| Formula | Space group | System | Theory | Remark | Result | experiment |
|---|---|---|---|---|---|---|
| rock-salt CrN | - | substitutional Ti impurity at the Cr site, 1 of 16 replaced | PBEsol | not the ground state | N(E) within ~0.4 eV of EF 0.948 states/eV per atom; spin polarization ratio near the Fermi energy 46.49 %; largest local magnetic moment (spin contribution) 1.804 Bohr magnetons | - |
| BaFeNiP₂ | No. 44 | substitutional Cs impurity at the Ba site, 1 of 6 replaced | PBEsol+DMFT | - | largest persistent d-electron local moment in the paramagnet 0.637 Bohr magnetons; largest unscreened (instantaneous) d-shell local moment 1.829 Bohr magnetons | - |
| Ti₅TaRu₆ | No. 71 | (001) slab, slab thickness = 6.5 Å | r²SCAN+SOC | doubtful: it includes the strain energy of another functional's geometry | surface energy σ 2.73 J/m² | - |
| LaCu₂P₂ | No. 164 | - | PET-OMAD-S (machine-learned potential) | - | atomic volume 17.6 Å3/atom | - |
| Sr₂SnO₄ | No. 138 | - | PBEsol0 | - | calculated width of the largest electronic gap close to EF 5.516 eV; calculated E_gap (HOMO-LUMO) 5.516 eV | Sr2SnO4 (Cmce): optical gap 4.6 eV (roughly, at an unstated temperature, by optical absorption) |
| Ti₅Ge₃O | No. 193 | - | r2SCAN | - | lattice constant a 7.498 Å; c-axis length 5.212 Å | - |
| Hf₂ZrSn₂S₁₀ | No. 8 | neutral Zr-on-Sn antisite defect (site 2 of 2), supercell size: 30 atoms, reference: pure elements | r²SCAN+D3(BJ) | - | defect formation energy -4.00 eV | - |
| CdSnAsSb | No. 160 | (11-20) slab, slab thickness = 8.9 Å | HSE06 | doubtful: it includes the strain energy of another functional's geometry | surface energy σ 0.45 J/m² | - |
| MgYPd₂ | No. 123 | - | OFR2 | - | N(E) within ~0.4 eV of EF 0.415 states/eV per atom | - |
| Ta2Al | I41/amd | (001) surface, 12.9 Å film | PBEsol | - | N(E) within ~0.2 eV of EF 0.630 states/eV per atom | - |
| FePdNi₃ | No. 2 | - | r2SCAN | - | N(E) within ~0.4 eV of EF 0.787 states/eV per atom; spin polarization ratio near the Fermi energy -63.63 %; largest local magnetic moment (spin contribution) 3.167 Bohr magnetons | - |
| PdAg₂GaF₆ | No. 2 | (110) slab, slab thickness = 12.9 Å | r²SCAN+SOC | doubtful: the cells may differ in a second way, such as a distortion that only some of them made, so their differences needn't come from the stated change | N(E) within ~0.2 eV of EF 0.350 states/eV per atom | - |
| RhCu₂Al₃ | No. 123 | (101) slab, slab thickness = 11.4 Å | r2SCAN | - | WF 4.38 eV | - |
| Sr₂Rh₃PtGa₄ | No. 115 | neutral Ga vacancy defect (site 2 of 3), 30-atom simulation cell | r²SCAN+rVV10 | - | N(E) within ~0.4 eV of EF 0.354 states/eV per atom | - |
| Ca₂Ag₃AuGe₂S₈ | No. 3 | - | BLYP | doubtful: it includes the strain energy of another functional's geometry | E_form -0.73 eV per atom | - |
| Sr₄Se₃Te | No. 139 | - | r2SCAN | - | C44 20.91 GPa; Poisson's ratio (Voigt–Reuss–Hill average) 0.229; longitudinal sound speed in the polycrystalline material 4.156 km s⁻¹; polycrystalline shear wave velocity 2.463 km s⁻¹; elastic Debye temperature θD 253.9 K | - |